First-principles data

Sr3TeO6 (P21/c)
functional: r²SCAN
mean atomic volume: 14.4 Å³/atom
experimental value: Sr3TeO6 (P-1): volume = 14.36 Å³/atom (296 K, diffraction)

AlRbSi₂O₆ (C222₁, No. 20)
functional: GGA-PBEsol
mean atomic volume: 15.6 Å³/atom

lithium osmium iridium silicide (Li₅OsIrSi₃) (R3m, No. 160)
functional: r²SCAN
mean atomic volume: 13.9 Å³/atom

palladium platinum silicide (PdPtSi) (I-4m2, No. 119)
functional: r²SCAN+rVV10
mean atomic volume: 15.2 Å³/atom